## Sr6NiZn (space group Amm2)
r²SCAN results
total magnetic moment per atom: 0.04 μB/atom

## Pb2SiS4 (space group P21/c)
r²SCAN results
⟨V_Bader⟩(Pb): 26.0 Å³
⟨V_Bader⟩(Si): 5.5 Å³
⟨V_Bader⟩(S): 30.9 Å³

## Rb2Mo3O10 (space group C2/c)
r2SCAN shifted to the HSE06 gap results
RI (long-wavelength limit): 1.90
optical dielectric constant: 3.61
real refractive index (589 nm): 1.95
long-wavelength birefringence: 0.051
birefringence at 589 nm: 0.054
Abbe number: 26

## Sr2Cu2SeSF2 (space group P4mm)
r²SCAN results
ΔE(VB1–VB2): 0.00 eV

## Na5CaTaP4 (space group Cc)
r2SCAN shifted to the HSE06 gap results
calculated onset–gap separation (E_onset − E_gap): 0.26 eV
direct optical absorption onset E_onset at 10 μm⁻¹: 2.56 eV
α_dir(589 nm): 0.00 per μm
ideal PCE at 0.5 μm absorber thickness (direct transitions only): 13.5 %

## Sr2PuHfO6 (space group C2/m)
HSE06 results
calculated E_gap: 3.49 eV

## InNbS2 (space group P-6m2)
r²SCAN results
position of the reflectivity dip: 620 nm
reflectivity at the bottom of the spectral dip: 36 %

## K2CaEuSb2 (space group P-4m2)
r2SCAN+rVV10 results
electron effective mass mn* (density of states): 1.1 m₀
300 K effective density of conduction-band states NC: 3.1e+19 cm^-3
spacing of the two lowest conduction bands in the spin channel of the CBM: 0.00 eV
energy offset ΔE to the next same-spin valence band: 0.00 eV

## La3Sb2As (space group Immm)
r2SCAN+rVV10 results
imaginary part of the interband dielectric function at 0.5 eV: 7.9
imaginary part of the interband dielectric function at 0.75 eV: 11
imaginary part of the interband dielectric function at 1 eV: 11
imaginary part of the interband dielectric function at 1.25 eV: 11
imaginary part of the interband dielectric function at 1.5 eV: 11
imaginary part of the interband dielectric function at 2 eV: 8.8

## K3NaPa2Se6 (space group C2/m)
r2SCAN+rVV10 results
highest spin moment in any atom-centred sphere: 0.94 μ_B

## Y2RhSb (space group P21/m)
r²SCAN results
elastic tensor component C44: 46.7 GPa
elastic tensor component C55: 34.9 GPa
elastic tensor component C66: 54.5 GPa
elastic tensor component C15: -10.9 GPa
elastic tensor component C25: -0.8 GPa
elastic tensor component C35: 10.5 GPa

## BaCaMg10 (space group Pmmm)
r²SCAN results
plasma energy: 4.28 eV
square root of the mean-square Fermi velocity: 5.80 ×10⁵ m/s
product of electrical resistivity ρ and carrier mean free path λ: 17.3 ×10⁻¹⁶ Ω m²
ωp,min: 3.82 eV
largest principal value of ωp: 4.95 eV
ρλ product along the best axis: 13.9 ×10⁻¹⁶ Ω m²

## Sc4Si2N (space group I4/mmm)
r²SCAN results
modulus of elasticity in shear: 63.9 GPa
Young's modulus: 160 GPa
ν: 0.25
volumetric mass density: 3.29 g cm⁻³
B: 108 GPa
universal elastic anisotropy (AU): 0.43

## Cs3(B12H12)I (space group R-3m)
r²SCAN results
average volume per atom: 14.2 Å3/atom
expt.: volume 14.07 Å³/atom (diffraction)

## SrMgRu2Ge2 (space group P4mm)
r²SCAN results
mean atoms-in-molecules (AIM) charge on Sr: 1.33 e
mean atoms-in-molecules (AIM) charge on Mg: 1.46 e
mean atoms-in-molecules (AIM) charge on Ru: -0.80 e
mean atoms-in-molecules (AIM) charge on Ge: -0.60 e

## HgZnCoF6 (space group P-31c)
r2SCAN+U results
total magnetic moment per atom: 0.00 μB/atom